Computed values

Crystal	Space group	System	Functional	Remark	Theoretical bandgap [eV]	observed
Y₂Ga	I4/mmm, #139	-	SCAN	-	0.0	-
AlTaPt₂	Pmm2, #25	-	HISS+SOC	-	0.0	-
Mg₂Al₂S₃Te₂	P3̄m1, #164	-	M06	-	3.7	-
GeAlSbSe	P3m1, #156	-	PBEsol+D3(BJ)	doubtful: the gap is so narrow that the bands may be crossed or inverted	0.1	-
FrRbAg2Te2	P-3m1	+3.38% shear strain between [11-20] and [1-100]	r²SCAN	-	0.7	-
barium metaniobate	C2/m, #12	-	SOGGA	-	3.4	BaNb2O6 (C2221): band gap = 3.84 eV (powder, diffuse reflectance)
AlGe	P-1	-	HSEsol	doubtful	0.3	-
ZrMg₂Ga	I4/mmm, #139	-	HSEsol	-	0.0	-